DFT results

Crystal, Space group, Case, Method, Remark, Result, expt.
orthorhombic Y5Gd, "Amm2, orthorhombic", -, GGA-PBEsol, -, DOS within ~0.2 eV of EF 1.902 states/eV per atom; degree of spin polarisation around EF -0.92 %; highest spin moment of any atom 7.251 Bohr magnetons, -
zinc-blende aluminum monophosphide, -, "(110) face, 13.5 Å film", GGA-PBE, -, ionization potential (IP) 5.71 eV, -
monoclinic Li6Cl5Br, "P2/m, monoclinic", "neutral Cl vacancy (VCl) (site 2 of 3), 24-atom cell, from the pure elements", GGA-PBEsol, -, defect formation enthalpy ΔHf 4.61 eV, -
β-Ga2O3, C2/m, "(100) surface, 18.2 Å film", HSE06@PBE, -, CBM depth below vacuum 4.75 eV, "electron affinity = 4 eV (single crystal, (100) face, photoemission spectroscopy)"
monoclinic Bi4Se2S3Te, "Cm, monoclinic", -, PET-OMat-S+D3(BJ) (machine-learned potential), -, formation energy -0.37 eV atom⁻¹, -
tetragonal NiCo2RuSi8, "P4/mmm, tetragonal", "Ga substituting for Co (GaCo), 1 in 4", LDA, -, DOS within ~0.4 eV of EF 0.276 states/eV per atom, -
manganochromite (manganese(II) chromite), -, "neutral Mn vacancy (VMn), 28-atom cell", GGA-PBE, -, net μ_spin per cell 7.001 Bohr magnetons; highest spin moment of any atom 4.260 Bohr magnetons, -
orthorhombic In2NAs, "Pmn21, orthorhombic", "(100) face, 3.9 Å film", GGA-PBEsol, doubtful: it includes the strain energy of another functional's geometry, surface energy γ 0.48 J/m^2, -
tetragonal ordered Sn0.5Si0.5O2, "P-421m, tetragonal", "(001) face, 11.9 Å film", GGA-PBE, -, mean nearest-neighbour distance 1.865 Å; separation of the film's two opposite outermost atomic planes 10.40 Å; min. internuclear distance 1.778 Å, -
SiS2 (silicon(IV) sulfide), -, "Cl substituting for S (ClS) in a sheet, 1 in 24", PBE+D4, doubtful: it includes the strain energy of another functional's geometry, substitution energy 1.34 eV, -
Heusler InAu2Lu, -, "Al substituting for In (AlIn), 12.5% Al", r²SCAN, -, "a 6.848 Å; doped-site bond distance d_avg, averaged over the 8 nearest neighbours 2.791 Å; relative change in volume per atom -0.953 %", -
monoclinic ordered SnS1.75Se0.25, "Pm, monoclinic", "As substituting for S (AsS) (site 7 of 7), 1 in 14", r²SCAN+rVV10, -, highest spin moment of any atom 0.254 Bohr magnetons, -
CoSn2, I4/mcm, "(101) surface, 10.2 Å film", GGA-PBEsol, -, work function 4.39 eV, -
rhombohedral Ti2NiMn3O8, "R-3m, rhombohedral", -, SevenNet-0 (machine-learned potential), not the ground state, atomic volume 11.6 Å³ per atom, -
monoclinic ordered Si0.5Ge0.5, "Pm, monoclinic", "neutral O in an interstitial position (O_{i}), 32-atom cell", GFN1-xTB (tight binding), doubtful, calculated electronic gap between occupied and empty levels 0.143 eV, -
cubic Cd13K, "Fm-3c, cubic", -, RPBE, "doubtful: the k-mesh, or the interpolation on it, may be too coarse", DOS within ~0.4 eV of EF 0.222 states/eV per atom, -
monoclinic Sn2PbCd3S6, "Pm, monoclinic", -, PET-MAD-S 1.6 (machine-learned potential), -, formation energy -0.61 eV atom⁻¹, -
cubic Be16SbTe15, "I-43m, cubic", -, r²SCAN, -, calculated largest gap near EF 2.140 eV; calculated electronic gap between occupied and empty levels 0.000 eV, -
rhombohedral CoAl (cobalt monoaluminide), "R-3m, rhombohedral", "(11-20) face, 5.4 Å film", GGA-PBE, -, surface energy γ 1.81 J/m^2, -
epsilon-gallium monotelluride, -, "Ge substituting for Ga (GeGa) (site 1 of 2), 1 in 16", PBE+D3(BJ), -, substitution energy 1.20 eV, -
orthorhombic NiTiSi, -, "(100) face, 9.1 Å film", GGA-PBEsol, -, surface energy γ 2.95 J/m^2, -
spinel zinc aluminum sulfide, -, "neutral Al vacancy (VAl), 28-atom cell", r²SCAN, -, average outward relaxation of the first-neighbor shell around the defect 0.099 Å; largest displacement of a host atom 0.205 Å, -
orthorhombic SnAgAu2, "Cmcm, orthorhombic", "(001) face, 9.8 Å film", r²SCAN, doubtful, DOS within ~0.2 eV of EF 0.320 states/eV per atom, -
ScZnInO4, R3m, "(11-20) surface, 8.5 Å film", r²SCAN, -, ionization potential (IP) 5.57 eV, -